First-principles data

- ScVO4 in P2/c, at 3 GPa: HSEsol calculated smallest direct gap 3.541 eV; vs measured: ScVO4 (I41/amd) at ambient pressure: optical gap = 3.49 eV (77 K, lowest band of the luminescence excitation spectrum)
- triclinic ordered In0.5Al0.25Ga0.25S in P1: r²SCAN volume 24.0 A^3/atom
- hexagonal Mg3Pd2AuGa3 in P-62m: HSE06 calculated bandgap 0.00 eV
- trigonal CaCu2Se2 in P-3m1: GAM hole eff. mass (directional harmonic avg.) 0.337 mₑ, Voigt–Reuss–Hill shear modulus 23.86 GPa, Young's modulus E in the Hill approximation 60.85 GPa, elastic stiffness constant C11 81.07 GPa, elastic stiffness constant C12 24.33 GPa